{"formula": "(001)-oriented Co2Mn surface", "sg": "Cmcm", "case": "9.7 Å film", "xc": "GGA-PBEsol", "remark": "doubtful", "vacuum work function [eV]": 5.2}
{"formula": "KRh2P2", "sg": "I4/mmm", "xc": "DFT-LDA", "DOS near EF (about ±0.2 eV) [states/eV per atom]": 0.319}
{"formula": "(010)-oriented Hg2MgSeTe2 surface", "sg": "Cm", "case": "6.8 Å film", "xc": "HSE", "E_surf [J m⁻²]": 0.2}
{"formula": "(110)-oriented MoTa3N4 surface", "sg": "P2/m", "case": "7.5 Å film", "xc": "HSE", "remark": "doubtful: it includes the strain energy of another functional's geometry", "E_surf [J m⁻²]": 2.5}
{"formula": "ZnAg2SiO4", "sg": "Pc", "case": "substitutional gallium on the zinc site, 1 in 4", "xc": "GGA-PBEsol", "theoretical largest Eg near the Fermi energy [eV]": 0.439, "theoretical energy separation between the highest filled and lowest empty states [eV]": 0.000}
{"formula": "(101)-oriented Ni2PdPtFe2 surface", "sg": "P4/mmm", "case": "10.2 Å film", "xc": "r²SCAN", "E_surf [J m⁻²]": 2.0}
{"formula": "CdS", "sg": "Cm", "xc": "GGA-PBEsol", "mean atomic volume [A^3/atom]": 25, "measured": "CdS (F-43m): volume = 24.81 Å³/atom (diffraction)"}
{"formula": "RbKZn2P2", "sg": "P-3m1", "xc": "r²SCAN+rVV10", "remark": "doubtful", "electron effective mass m* [m_e]": 0.45}
{"formula": "Ruddlesden-Popper Ni2K3F7", "case": "substitutional cesium on the potassium site (9-fold site), 1 in 6", "xc": "HSE", "remark": "not the ground state", "theoretical largest Eg near the Fermi energy [eV]": 5.328, "theoretical energy separation between the highest filled and lowest empty states [eV]": 5.328, "total spin magnetic moment of the cell [Bohr magnetons]": 8, "maximum local spin moment [Bohr magnetons]": 1.812}
{"formula": "β-HgB4O7", "xc": "r²SCAN", "a [angstrom]": 10.68, "lattice parameter b [angstrom]": 4.391, "cell length c [angstrom]": 4.193}
{"formula": "VTc", "sg": "Pm-3m", "case": "Fe substituting for Tc, 1 in 16", "xc": "r²SCAN", "a [angstrom]": 2.997, "average of the 8 shortest interatomic distances from the doping site [angstrom]": 2.582, "relative change in mean atomic volume [%]": -0.845}
{"formula": "Sc4SeS3", "sg": "P63/mmc", "xc": "r²SCAN+SOC", "DOS near EF (about ±0.4 eV) [states/eV per atom]": 0.455}
{"formula": "ZnNiPd2", "sg": "P4/mmm", "case": "neutral zinc-on-palladium antisite, 32-atom cell", "xc": "EV93", "DOS near EF (about ±0.4 eV) [states/eV per atom]": 0.891}
{"formula": "Zr2Pt2AlBi", "sg": "Fdd2", "case": "Au substituting for Pt, 1 in 8", "xc": "TM", "remark": "doubtful: it includes the strain energy of another functional's geometry", "energy of substitution [eV]": 1.9}
{"formula": "Cu2RhIr4", "sg": "Immm", "xc": "DFT-LDA", "DOS near EF (about ±0.4 eV) [states/eV per atom]": 1.035}
{"formula": "(11-20)-oriented Ti3HfC2As2 surface", "sg": "P3m1", "case": "4.8 Å film", "xc": "r²SCAN+SOC", "remark": "doubtful: it includes the strain energy of another functional's geometry", "E_surf [J m⁻²]": 2.1}
{"formula": "Ti2CaO5", "sg": "P-1", "xc": "MACE-MPA-0+D3(BJ) (machine-learned potential)", "formation enthalpy [eV per atom]": -3.3}
{"formula": "GaAuSc", "sg": "P-6m2", "case": "substitutional mercury on the gallium site, 1 in 12", "xc": "PET-OMAD-S (machine-learned potential)", "energy of substitution [eV]": 0.9}
{"formula": "InTi2N MAX phase", "case": "substitutional hydrogen on the nitrogen site, 1 in 8", "xc": "MACE-MPA-0 (machine-learned potential)", "energy of substitution [eV]": 3.5}
{"formula": "BaAuGa2", "sg": "Cmcm", "xc": "r²SCAN", "a [angstrom]": 4.367, "lattice parameter b [angstrom]": 12.46, "cell length c [angstrom]": 7.297, "density [g/cm³]": 7.928, "⟨dNN⟩ [angstrom]": 2.849, "closest atom–atom distance [angstrom]": 2.654}
{"formula": "(110)-oriented CuGdS2 surface", "sg": "P2_1/c", "case": "9.3 Å film", "xc": "HSE12s", "electron affinity χ [eV]": 3.0}
{"formula": "AuCs2Br7", "sg": "I4/mmm", "xc": "PET-OMAD-S+D3(BJ) (machine-learned potential)", "formation enthalpy [eV per atom]": -1.1}
{"formula": "InCuS2", "case": "thin (010)-oriented layer, about 8 Å thick (on the ordered crystal's own axes), with O for the outermost S", "xc": "HISS", "theoretical bandgap [eV]": 1.9}
{"formula": "TaCuZn2", "case": "(110) film, about 8 Å thick, with Au for the outermost Cu", "xc": "rMS-RPBEl", "vacuum work function [eV]": 4.3}